- ZnGeN2 (zinc germanium nitride) (R-3m, No. 166), +1.5% biaxial strain in the (10-10) plane: PET-OMAD-S (machine-learned potential) (remark: without LO-TO splitting) highest Γ-point phonon frequency 602 cm-1; vs lab value: unstrained ZnGeN2 (Pna21): highest zone-centre phonon 785.9 cm⁻¹ (single crystal, polarized micro-Raman)
- ThTc2Si2 (I4/mmm, No. 139), +0.8% biaxial strain in the (001) plane: r2SCAN meta-GGA (remark: doubtful: the k-mesh, or the interpolation on it, may be too coarse; without LO-TO splitting) highest Γ-point phonon frequency 384 cm-1
- Mn4CoP (P4/mcc, No. 124): MACE-MPA-0 (machine-learned potential) (remark: without LO-TO splitting) highest Γ-point phonon frequency 381 cm-1
- MgH4ZnO4 (P2/m), -2.4% biaxial strain in the (100) plane: PBE+D3(BJ) (remark: without LO-TO splitting) highest Γ-point phonon frequency 3733 cm-1
- PbSnO2 (P4mm, No. 99): PBE+D3(BJ) (remark: without LO-TO splitting) highest Γ-point phonon frequency 429 cm-1
- NaLiTaNbO6 (R3, No. 146): MACE-MPA-0 (machine-learned potential) (remark: without LO-TO splitting) highest Γ-point phonon frequency 896 cm-1
- ScCu2InO4 (C2/m, No. 12): GGA-PBEsol (remark: without LO-TO splitting) highest Γ-point phonon frequency 676 cm-1
- Au2Nb3S6Te (P-62m): PET-OMAD-S (machine-learned potential) (remark: without LO-TO splitting) highest Γ-point phonon frequency 445 cm-1
- Cd2STe (P3m1, No. 156), +1.5% biaxial strain in the (0001) plane: GGA-PBEsol (remark: without LO-TO splitting) highest Γ-point phonon frequency 256 cm-1
- PtPdGe (I-4m2, No. 119): PET-OMat-S (machine-learned potential) (remark: without LO-TO splitting) highest Γ-point phonon frequency 215 cm-1
- La2CuTiO6 (Fm-3m, No. 225): MACE-MPA-0 (machine-learned potential) (remark: without LO-TO splitting) highest Γ-point phonon frequency 750 cm-1
- Ti2HfCN2 (P3m1, No. 156): SevenNet-l3i5 (machine-learned potential) (remark: without LO-TO splitting) highest Γ-point phonon frequency 572 cm-1
- Ce2S2Te (P-3m1, No. 164): SevenNet-0 (machine-learned potential) (remark: without LO-TO splitting) highest Γ-point phonon frequency 222 cm-1
- InTe (Fm-3m), -1% uniaxial strain along [001]: PET-OMat-S (machine-learned potential) (remark: without LO-TO splitting) highest Γ-point phonon frequency 80 cm-1
- Ga8As5Sb3 (Cm): PET-OMAD-S (machine-learned potential) (remark: without LO-TO splitting) highest Γ-point phonon frequency 256 cm-1
- rock salt sodium fluoride: GGA-PBE (remark: without LO-TO splitting) highest Γ-point phonon frequency 226 cm-1; vs lab value: highest zone-centre phonon 250.5 cm⁻¹
- LaScF6 (P-3m1, No. 164): SevenNet-l3i5+D3(BJ) (machine-learned potential) (remark: without LO-TO splitting) highest Γ-point phonon frequency 578 cm-1
- Cd3Se2Te (Cmc21), -3.6% uniaxial strain along [100]: r2SCAN meta-GGA (remark: without LO-TO splitting) highest Γ-point phonon frequency 188 cm-1
- CrBr2 (chromium(II) bromide) (C2/m, No. 12), at 6 GPa: rVV10 (remark: not the ground state; without LO-TO splitting) highest Γ-point phonon frequency 265 cm-1
- BiSbSeTe2, sheet, +2% biaxial strain in its plane: GGA-PBE (remark: without LO-TO splitting) highest Γ-point phonon frequency 160 cm-1
- BaLu2Ta (P-6m2, No. 187): PET-MAD-S 1.6 (machine-learned potential) (remark: without LO-TO splitting) highest Γ-point phonon frequency 144 cm-1
- WC-type molybdenum mononitride (P-6m2, No. 187): DFT-LDA (remark: without LO-TO splitting) highest Γ-point phonon frequency 523 cm-1
- Ni5Mg4Ga (P4/m, No. 83): PET-OMat-S (machine-learned potential) (remark: without LO-TO splitting) highest Γ-point phonon frequency 325 cm-1
- Ge3Si (P-4m2, No. 115), +1.5% uniaxial strain along [100], other dimensions held: Tersoff (force field) (remark: without LO-TO splitting) highest Γ-point phonon frequency 427 cm-1